Simulation summary

Calculations on hexagonal GaN (gallium nitride) (P-6m2, no. 187) with rev-vdW-DF2 (remark: without LO-TO splitting) yield a maximum zone-center phonon frequency (no LO-TO splitting) of 712 1/cm. Experiment gives GaN (F-43m) a highest zone-centre phonon of 552 cm⁻¹.
Calculations on trigonal TaSiC2 (P3m1, no. 156) (+0.5% (0001) biaxial strain) with AM05 (remark: doubtful) yield a DOS near E_F (about ±0.4 eV) of 0.184 states/eV per atom.
With DFT (PBEsol), we obtain for tetragonal perovskite lead titanate (remark: doubtful) a unit-cell parameter c of 4.259 Å and a shortest Ti nearest-neighbour distance of 1.763 Å. Measurements on PbTiO3 (P4mm) find a = 3.902, c = 4.156 Å (tetragonal perovskite, single crystal, 298 K, neutron diffraction).
Calculations on rhombohedral Bi8Te9 (R-3m, no. 166) (+2% equibiaxial strain in (0001), other strain components zero) with r2SCAN+D3(BJ) yield an E(ε) − E(0) of 7.602 meV atom⁻¹ and a mean in-plane stress σ_∥ (positive = tensile) of 1.665 GPa.
With PBE+D3(BJ), we obtain for InGa3Te4 (P3m1) a volume per atom of 31 Å^3/atom.
Calculations on an isolated sheet of ordered In0.5Ga0.5S (lattice parameters set to InGaSe2 values) with MS2 (remark: doubtful) yield an EA of 4.8 eV.
Calculations on rhombohedral Co3NiSi4 (R3, no. 146) (-4.5% uniaxial deformation along [1-100]) with GFN1-xTB (tight binding) yield an E(ε) − E(0) of 12.43 meV atom⁻¹ and a uniaxial stress σ (positive in tension) of -7.309 GPa.
With PBE+U, we obtain for tetragonal Sr2VSi2O8 (P4bm, no. 100) a volume per atom of 14 Å^3/atom.
Calculations on rhombohedral ordered K0.5Li0.5Ta0.5Nb0.5O3 (R3, no. 146) with DFT (PBEsol) yield a volume per atom of 12 Å^3/atom.
Calculations on Sc2GaN3 (I4/mmm) with DFT-LDA yield a softest optical mode frequency at q = 0 (negative if unstable) of 70.01 1/cm.
With revPBE+D3(BJ), we obtain for tetragonal ordered Mg0.75Zn0.25O (P4/mmm, no. 123) (-3% uniaxial deformation along [001]) an E(ε) − E(0) of 8.988 meV atom⁻¹ and a uniaxial stress σ (positive in tension) of -10.38 GPa.
With GFN1-xTB (tight binding), we obtain for orthorhombic ordered Sn0.5Si1.5GeC (Cmm2, no. 35) (at 5 GPa) a DOS near E_F (about ±0.2 eV) of 0.249 states/eV per atom.
Calculations on tetragonal LiCuBr2 (P-4m2, no. 115) (-0.75% (001) biaxial strain) with PET-MAD-S 1.6+D3(BJ) (machine-learned potential) yield a volume per atom of 22 Å^3/atom.
With DFT (PBEsol), we obtain for La4FeCuO8 (Cmmm) (+1.6% biaxial strain in the (010) plane) a highest spin moment of any atom of 2.682 μB, an E(ε) − E(0) of 6.608 meV atom⁻¹ and a mean in-plane stress σ_∥ (positive = tensile) of 4.778 GPa.
With DFT (r2SCAN), we obtain for TiGeSi2O8 (P3m1) (at 10 GPa) a volume per atom of 18 Å^3/atom.
Calculations on GaAlSb2 (P3m1) with PET-MAD-S 1.6 (machine-learned potential) (remark: without LO-TO splitting) yield a maximum zone-center phonon frequency (no LO-TO splitting) of 320 1/cm.
With PET-OMat-S (machine-learned potential), we obtain for an isolated sheet of ZrTe2 (zirconium ditelluride) an in-plane ⟨Y_2D⟩ of 39.21 N/m.
Calculations on rhombohedral Zr3C (R-3c, no. 167) with MACE-MPA-0 (machine-learned potential) yield a bulk elastic modulus of 122 GPa.
Calculations on cubic lanthanum cobaltite with PW91 (remark: doubtful) yield a highest spin moment of any atom of 1.403 μB.
Calculations on rhombohedral CuSbOSe (R3m, no. 160) with WC+SOC (remark: doubtful: the gap is so narrow that the bands may be crossed or inverted) yield a calculated electronic band gap of 0.1 eV.
Calculations on monoclinic ordered Mg1.5Zn1.5Ga2N4 (C2, no. 5) with PET-OMat-S (machine-learned potential) yield a bulk elastic modulus of 92 GPa.
Calculations on InAs (indium arsenide) (-1% uniaxial deformation along [111]) with DFT (r2SCAN) yield an E(ε) − E(0) of 0.826 meV atom⁻¹ and a uniaxial stress σ (positive in tension) of -0.925 GPa.
With PET-OMAD-S (machine-learned potential), we obtain for M-type lutetium tantalate (C2/c, no. 15) a volume per atom of 12 Å^3/atom. Measurements on LuTaO4 (P2/c) find a volume of 11.92 Å³/atom (diffraction).
With DFT (PBE), we obtain for PbMg2N2 (P-3m1) a softest optical mode frequency at q = 0 (negative if unstable) of 57.18 1/cm.
Calculations on Ru2CB (R-3m) with DFT (r2SCAN) yield a volume per atom of 10 Å^3/atom.
Calculations on cubic Eu6Ni16Si7 (Fm-3m, no. 225) with PBE+U yield a net magnetic moment μ of 1.5 μ_B/atom.
Calculations on α-tin monoxide with DFT (PBE) (remark: doubtful: it includes the strain energy of another functional's geometry) yield a formation energy of -1.2 eV atom⁻¹. Measurements on SnO (P4/nmm) find a formation enthalpy of -285.8 kJ/mol (298 K, Barin thermochemical tables).
Calculations on Sc2InGaO6 (Cm) with DFT (PBEsol) (remark: doubtful) yield a m_h* (harmonic average over directions) of 1.393 m₀.
With rigid-ion Morse (force field), we obtain for cubic NiCr2O4 (nickel chromite) (Fd-3m, no. 227) a volume per atom of 10 Å^3/atom. In experiments on it, the volume is 10.24 Å³/atom (302 K, diffraction).
Calculations on HfTiN2 (P4/mmm) (+4.5% shear strain between [110] and [001]) with DFT (PBE) yield a calculated electronic band gap of 0.0 eV.
Calculations on rhombohedral ordered Ba0.5Sr0.5TiO3 (R3m, no. 160) (-0.75% (0001) biaxial strain) with PET-OMAD-S (machine-learned potential) yield an E(ε) − E(0) of 1.522 meV atom⁻¹ and a mean in-plane stress σ_∥ (positive = tensile) of -2.644 GPa.
With DFT (PBEsol), we obtain for trigonal In3As2P (P3m1, no. 156) a volume per atom of 27 Å^3/atom.